Ni$_{16}$Pt$_{15}$AuGe$_7$Si$_{24}$B (P1), (0 0 1) face, slab: large by r2SCAN => *H$_2$O adsorption energy ΔE from r2SCAN -0.57 eV, *NH$_3$ adsorption energy ΔE from r2SCAN -1.37 eV, E$_{ads}$(H$_2$O) − E$_{ads}$(NH$_3$) (r2SCAN) 0.81 eV
KNa$_2$PO$_4$ (I$\bar{4}$2m) by a learned potential, on slabs that it relaxed and DFT didn't => weighted surface energy ⟨γ⟩ from the Wulff construction (slabs optimised with an ML potential, not with DFT) 0.53 J m-2, area fraction of the dominant facet family in the Wulff shape (MLIP-relaxed slabs, no DFT relaxation) 97 %, flatness of the equilibrium crystal shape from slabs relaxed with a machine-learning potential rather than DFT 1.1, elongation of the Wulff construction from slabs optimized with a machine learning interatomic potential but not with DFT 1, sphericity of the equilibrium crystal shape from slabs relaxed with a machine-learning potential rather than DFT 0.86
Ag3Ir3O11 (Pn-3) by r2SCAN => V/N 11.8 Å³/atom
LaLuI6 (R3) by HSE06 => formation enthalpy -1.65 eV atom⁻¹
tetragonal Cu2MgSiTe4 (No. 121), carriers: holes by HSE06 with spin-orbit coupling where it matters, averaged at 300 K, over all directions => ⟨m$_h$*⟩ (HSE06) 0.45 m_0
CrTiO$_5$ (Pnma) by r2SCAN+U => formation enthalpy -2.26 eV atom⁻¹
BaThCuZnSi2 (P3m1) by r2SCAN => V/N 23.3 Å³/atom
Al$_{15}$Sn$_8$SbO$_{32}$ (P1) by r2SCANh => calculated electronic band gap 3.74 eV
Gd$_3$Al$_5$O$_{12}$ (Ia$\bar{3}$d) by PBEsol ΔSCF, scaled to measurement => estimated lowest 4f→5d absorption energy of Ce³⁺ 2.58 eV
FeGa$_3$ (P4$_2$/mnm), (1 0 1) face, without spin polarization by r2SCAN (remark: may be polar) => surface energy 1.61 J m-2
LiSc$_8$(NH)(NH$_2$)$_3$F$_{20}$ (P1) by r2SCAN => incompressibility 27 GPa
PdAuBi (P6$_3$/mmc) by r2SCAN+rVV10 => V/N 19.8 Å³/atom